Q: What does PBEsol give for Pb at the Al position (Pb_Al) (next to 3 As and 1 P) in rhombohedral ordered AlP0.5As0.5 (space group R3m) (under -1% of biaxial strain in the (0001) plane ({111} on the underlying cubic axes), 1 in 14)?
A: The lattice constant a is 3.902 Å, the lattice constant c is 19.77 Å, the mean distance from the doped site to its 4 nearest neighbours is 2.691 Å and the change in volume per atom is 1.758 %.

Q: What does PET-MAD-S 1.6 (machine-learned potential) give for the (110) surface of tetragonal SrC2 (space group I4/mmm) (8.7 Å film)?
A: The surface energy is 0.41 J/m².

Q: What does PBEsol give for monoclinic Al2Ga3InP6 (space group C2) (remark: doubtful)?
A: The mean electron mass is 0.37 electron masses.

Q: What does vdW-DF-cx give for L12 FePt3(111) surface (space group Pm-3m) (6.7 Å film) (remark: not the ground state)?
A: The net moment is 1.05 μB per atom.

Task: estimate the PBEsol result for the (100) surface of CuBiOTe (space group P4/nmm) (8.0 Å film).
Answer: ionization potential 3.80 eV

Task: estimate the PBEsol result for P substituting for Se (4-fold site) in K3SbSe4 (space group R3c) (1 in 16).
Answer: lattice constant a 11.46 Å, lattice constant c 13.26 Å, mean distance from the doped site to its nearest neighbour 2.444 Å and change in volume per atom -0.394 %

Task: estimate the HSE06 result for N at the O position (N_O) (next to 2 Nb) in tetragonal NbFeBa2O6 (space group P4/mmm) (8.33% N).
Answer: net spin moment of the cell 9 μB and largest spin moment on one atom 4.012 μB

Q: What does LDA give for a sheet of tetragonal CuSn2O3 (space group P4/nmm) (2 layers)?
A: The work function is 4.34 eV.

Q: What does r2SCAN give for B2 CdSr(110) surface (16.9 Å film)?
A: The work function is 2.88 eV.

Task: estimate the WC result for rhombohedral ordered Mg0.5Cd0.5Se(11-20) surface (space group R3m) (6.4 Å film).
Answer: calculated band gap 2.00 eV

Q: What does HSE06@PBE give for a sheet of PtSe2?
A: The calculated band gap is 1.92 eV.

Task: estimate the r²SCAN+D3(BJ) result for a sheet of SrBiS2F (space group P4/nmm) (2 layers).
Answer: cleavage energy 0.58 J/m²

Q: What does WC give for Zn at the In position (Zn_In) (site 1 of 2) in orthorhombic Sc2InN3 (space group Amm2) (1 in 4)?
A: The calculated widest gap near the Fermi level is 1.230 eV and the calculated gap between filled and empty levels is 0.000 eV.

Task: estimate the EAM (force field) result for L12 Pd3Au(111) surface (space group Pm-3m) (6.8 Å film).
Answer: surface energy 1.35 J/m²

Q: What does PBEsol give for the (100) surface of CoNiAl2 (space group P21) (13.7 Å film)?
A: The work function is 4.62 eV.

Q: What does HSE06@PBE give for CdCl2 (space group R-3m)?
A: The calculated smallest direct gap is 4.985 eV.
Measurements on it find a band gap of 6.4 eV (single crystal, near-normal-incidence reflectance).

Q: What does SevenNet-0 (machine-learned potential) give for orthorhombic Hf2ZrSiO8 (space group Pmmm)?
A: The highest zone-centre vibration of the computed cell is 858.2 cm⁻¹.

Task: estimate the LDA result for a sheet of AgP2BiSe6 (space group R-3) (3 layers) (remark: doubtful).
Answer: ionization potential 5.75 eV

Task: estimate the PBEsol result for hcp Pd(10-10) surface (space group P63/mmc) (14.1 Å film).
Answer: density of states within about 0.2 eV of the Fermi level 2.216 states/eV per atom

Q: What does r²SCAN+D3(BJ) give for trigonal Zn3Hg3Se3TeS2 (space group P31m)?
A: The mean electron mass is 0.06 electron masses.

Task: estimate the r2SCAN result for hexagonal PdSe (space group P63/mmc) (remark: doubtful: it includes the strain energy of another functional's geometry).
Answer: energy of formation -0.29 eV per atom

Task: estimate the MEAM (force field) result for L10 PtNi(110) surface (space group P4/mmm) (9.6 Å film).
Answer: surface energy 2.18 J/m²

Task: estimate the HSE06@PBE result for orthorhombic Zn3Cd2Mg3S8 (space group Cmm2).
Answer: calculated band gap 3.25 eV

Task: estimate the LDA result for the (001) surface of TaGaAs (space group C2) (4.5 Å film).
Answer: work function 4.07 eV

Q: What does PBEsol give for Cu3Ti-type SnCu3(100) surface (8.5 Å film)?
A: The mean distance to the nearest neighbour is 2.599 Å, the distance between the film's outermost nuclei is 6.784 Å and the shortest distance between two atoms is 2.554 Å.

Q: What does r2SCAN give for WTi3O8 (space group Cmmm) (remark: doubtful)?
A: The density of states within about 0.4 eV of the Fermi level is 0.377 states/eV per atom and the spin polarisation near the Fermi level is 62.01 %.

Q: What does r2SCAN give for a (110) film of InAs (about 13 Å thick, with Sb for the outermost As)?
A: The ionization potential is 4.68 eV.

Q: What does PBEsol give for monoclinic Mo2W(010) surface (space group C2/m) (8.9 Å film)?
A: The density of states within about 0.2 eV of the Fermi level is 0.874 states/eV per atom.

Q: What does MACE-MPA-0 (machine-learned potential) give for neutral antisite Ta on the W sublattice (Ta_W) in tetragonal AlW4Nb2Ta (space group P4/mmm) (32-atom cell, from the pure elements)?
A: The defect formation energy is -0.17 eV.

Q: What does r2SCAN give for tetragonal ordered Si0.5Ge0.5C(100) surface (space group P-4m2) (7.9 Å film, hydrogen-capped)?
A: The calculated band gap is 2.46 eV.

Q: What does r2SCAN give for Zn at the Al position (Zn_Al) in orthorhombic AlLaO3 (space group Imma) (12.5% Zn)?
A: The lattice constant a is 5.379 Å, the lattice constant b is 7.602 Å, the lattice constant c is 5.413 Å, the mean distance from the doped site to its 6 nearest neighbours is 2.008 Å and the change in volume per atom is 1.744 %.

Task: estimate the PBE result for the (010) surface of SnS (space group Pnma) (6.0 Å film) (remark: doubtful: it includes the strain energy of another functional's geometry).
Answer: surface energy 0.36 J/m²